Computed values

formula & symmetry & system & experimental value & method & remark & result \\
\hline
WGe & P213 & -4.5% uniaxial strain along [111] & - & PBEsol & without LO-TO splitting & highest Γ-point phonon frequency 322 cm^-1 \\
NRuZr & P4/nmm & - & - & PBEsol & - & computed E$_{gap}$ 0.00 eV \\
TiCr2SiC4 & P3m1 & - & - & WC & - & volume 10.8 A^3/atom \\
BeZnGe2As4 & I-4 & +1% uniaxial strain along [110] & - & HSE06 & - & average lateral strain -0.204 % \\
CsCaP & P4/nmm & - & - & PBE0 & - & computed direct band gap 3.523 eV \\
Hf$_{2}$Ir & P4/mmm & - & - & r2SCAN & - & formation energy from the elements -0.66 eV/atom \\
r-boron nitride & - & -1.5% (0001) biaxial strain & unstrained BN (3-layer polytype, R3m): optical gap 5.95 eV (8 K, micro-photoluminescence) & DD-RSH-CAM & - & computed E$_{gap}$ 6.55 eV \\
NaAg3TiS4 & P-43m & - & - & TASK & - & computed E$_{gap}$ 2.10 eV \\
I$_{6}$MgSr$_{2}$ & C2/m & - & - & rVV10 & without LO-TO splitting & highest Γ-point phonon frequency 205 cm^-1 \\
In$_{2}$NTi$_{6}$ & P4/mmm & - & - & MACE-MPA-0 (machine-learned potential) & - & G$_{VRH}$ 54.47 GPa; Young's modulus E in the Hill approximation 140.2 GPa; C11 157.5 GPa; C12 84.73 GPa; C13 93.41 GPa; C33 131.3 GPa \\
AuY & Cmcm & - & - & SevenNet-l3i5 (machine-learned potential) & without LO-TO splitting & highest Γ-point phonon frequency 142 cm^-1 \\
C$_{3}$TaV$_{5}$ & R3 & - & - & rSCAN & - & density of states N(E) averaged over approximately E$_{F}$ ± 0.2 eV 0.365 states/eV per atom \\